{"formula": "alpha-NaMnO2", "xc": "PET-OMat-S (machine-learned potential)", "remark": "not the ground state", "atomic volume [Å³ per atom]": 11.3, "measured": "volume 10.70 Å³/atom (diffraction)"}